Computed values

crystal	space group	case	measured	functional	remark	result
CGe9Si2	P3m1	-	-	HSE06	-	calculated band gap E$_g$ 0.0 eV
rocksalt barium oxide	-	under uniaxial strain of +1.6% in the [001] direction	unstrained BaO (Fm-3m): highest zone-centre phonon = 146 cm⁻¹ (infrared TO mode)	PBEsol	without LO-TO splitting	highest-frequency Γ mode without LO–TO splitting 97 1/cm
trigonal As2 Na2 Sn1	P$\bar{3}$m1, #164	-	-	PBEsol	-	DOS within ~0.2 eV of E$_F$ 0.391 states/eV per atom
tetragonal Ba1 Ge2 Ir1 Ru1	I$\bar{4}$m2, #119	-	-	SevenNet-0 (machine-learned potential)	-	min. optical phonon freq. at Γ (imag. as negative) 50.80 1/cm